HSE06 hybrid DFT predicts that the (110) surface of tetragonal Al3Mn4Ta in P4/mmm (slab thickness = 6.3 Å) has a maximum local spin moment of 4.100 μ_B.
PET-MAD-S 1.6 (machine-learned potential) gives rhombohedral AgNa4Cl5 in R-3m (remark: without LO-TO splitting) an ω_max(Γ) of 252 cm-1.
SevenNet-0 (machine-learned potential) gives the (10-10) surface of hexagonal RhMn5 in P-62m (slab thickness = 7.5 Å) an E_surf of 2.43 J/m2.
r2SCAN meta-GGA gives Al-site Ge (next to 8 Al and 4 V) in tetragonal Al6VTa in P4/mmm (dopant: Ge, 8.33%) a lattice constant a of 3.790 Å, a c-axis lattice parameter of 8.385 Å, a ⟨dNN⟩ (dopant site, 12-fold coordination) of 2.761 Å and a lattice volume change on a per-atom basis of 0.072 %.
HSE06 hybrid DFT gives the (110) surface of tetragonal PdRh2Ti3 in P4/mmm (slab thickness = 4.1 Å) a calculated band-gap energy of 0.00 eV.
rev-vdW-DF2 gives ZrTiSe4 in P2/m an average volume per atom of 23.4 Å³ per atom. In the lab, ZrTiSe4 (P2/m) shows a volume of 23.13 Å³/atom (diffraction).
HSE06 hybrid DFT predicts that N-site O in rhombohedral Sr4N2HBr in R-3m (on 1 of 8 sublattice sites) has a calculated maximum gap around the Fermi energy of 2.529 eV and a calculated energy gap between occupied and unoccupied states of 0.000 eV.
r2SCAN meta-GGA gives Mo-site Zr in A15 Mo3Ge (on 1 of 24 sublattice sites) a DOS near EF (about ±0.4 eV) of 0.472 states/eV per atom.